C6H10Cu2N20 (P21/c): calculated and measured properties

Volume: calculated: r2SCAN+rVV10 10.3 Å³/atom | experiment: 10.66 Å³/atom (298 K, diffraction)